Simulation summary

Within DFT-PBE, YCu2H (space group P4/nmm) is found to have an atomic volume of 14 Å³ per atom.

Within r²SCAN+U, monoclinic CoCuLi2O4 (space group #10) (NSP calculation) is found to have an atomic volume of 8 Å³ per atom.

orthorhombic SnCo2Th2 (space group #65) was studied in DFT-r2SCAN, where its atomic volume equals 22 Å³ per atom.

Within DFT-r2SCAN, tetragonal Ta2BaRb2O7 (space group #139) is found to have an atomic volume of 15 Å³ per atom.

tetragonal CrNaSe (space group #129) was studied in r²SCAN+rVV10, where its atomic volume equals 20 Å³ per atom.

Within r²SCAN+rVV10, hexagonal K3AsI (space group #194) is found to have an atomic volume of 41 Å³ per atom.

Within r²SCAN+rVV10, triclinic BaGe3Se6 (space group #1) is found to have an atomic volume of 28 Å³ per atom.

Within r²SCAN+rVV10, Li2Mg2PN (space group R-3m) is found to have an atomic volume of 14 Å³ per atom.

tetragonal Hg2AgAsCl2 (space group #122) was studied in DFT-r2SCAN, where its atomic volume equals 29 Å³ per atom.

Within DFT-r2SCAN, rock-salt ZrS (space group #225) is found to have an atomic volume of 18 Å³ per atom. Experiment gives ZrS (P4/nmm) a volume of 19.88 Å³/atom (diffraction).

Within r²SCAN+rVV10, rhombohedral TlCs2SbI6 (space group #148) is found to have an atomic volume of 47 Å³ per atom.

tetragonal ScDyOS2 (space group #129) was studied in DFT-r2SCAN, where its atomic volume equals 19 Å³ per atom.

Within DFT-r2SCAN, Co2CuGa2Ge (space group Cmmm) is found to have an atomic volume of 14 Å³ per atom.

Within DFT-PBE, cubic SnCdPt (space group #216) is found to have an atomic volume of 22 Å³ per atom.

Mg2ZnGa2 (space group P4/mbm) was studied in DFT-r2SCAN, where its atomic volume equals 18 Å³ per atom.

Within DFT-r2SCAN, Cu3Au-type InLa3 is found to have an atomic volume of 33 Å³ per atom. Experiment gives InLa3 (Pm-3m) a volume of 32.88 Å³/atom (diffraction).

monoclinic Na2TeO3 (space group #14) was studied in rev-vdW-DF2, where its atomic volume equals 14 Å³ per atom. Measurements on it find a volume of 14.67 Å³/atom (diffraction).

Within DFT-r2SCAN, tetragonal TlHg3TbBa3 (space group #99) is found to have an atomic volume of 33 Å³ per atom.

orthorhombic VMgCuO4 (space group #63) was studied in DFT-r2SCAN, where its atomic volume equals 11 Å³ per atom.

orthorhombic Tc2Y3Si3 (space group #63) was studied in DFT-r2SCAN, where its atomic volume equals 20 Å³ per atom.

Within DFT-r2SCAN, tetragonal In4HfPa2 (space group #127) is found to have an atomic volume of 26 Å³ per atom.

monoclinic WOBr3 (space group #5) was studied in r²SCANh, where its atomic volume equals 27 Å³ per atom.

monoclinic SrNCl (space group #12) was studied in r²SCAN+rVV10, where its atomic volume equals 23 Å³ per atom.

tetragonal ZrBa2Se4 (space group #138) was studied in r²SCAN+rVV10, where its atomic volume equals 31 Å³ per atom.

Within DFT-r2SCAN, cubic CrSeI (space group #216) is found to have an atomic volume of 28 Å³ per atom.

monoclinic Al3PS3 (space group #8) was studied in optB86b-vdW, where its atomic volume equals 21 Å³ per atom.

Within DFT-r2SCAN, tetragonal Pd4Hg2Pb5Se5 (space group #123) is found to have an atomic volume of 25 Å³ per atom.

Within r²SCAN+rVV10, trigonal CuLi3Br3Cl (space group #156) is found to have an atomic volume of 23 Å³ per atom.

monoclinic VBe2O3F3 (space group #5) was studied in DFT-r2SCAN, where its atomic volume equals 12 Å³ per atom.

orthorhombic Pt3GeSi5 (space group #44) was studied in DFT-PBE, where its atomic volume equals 17 Å³ per atom.

Within DFT-r2SCAN, rhombohedral Nb4Pb3O13 (space group #160) is found to have an atomic volume of 15 Å³ per atom.

Within DFT-PBE, W2Ru2Al11 (space group P-1) is found to have an atomic volume of 15 Å³ per atom.